* V₂Fe₃Ni₄ (C2/m): SevenNet-l3i5 (machine-learned potential) ΔH_f -0.19 eV per atom
* Zr₃CrSi₄C₈ (P1): TM calculated bandgap 0.00 eV
* InGaP2 (P3m1), -3% biaxial strain in the (0001) plane: PBEsol electron effective mass 0.10 m_e [observed: InGaP2 (alloy, F-43m): electron mass = 0.092 m_e (film, optically detected cyclotron resonance)]
* WMnFeGa (P4₂22), at 5 gigapascals: r²SCAN-L calculated bandgap 0.00 eV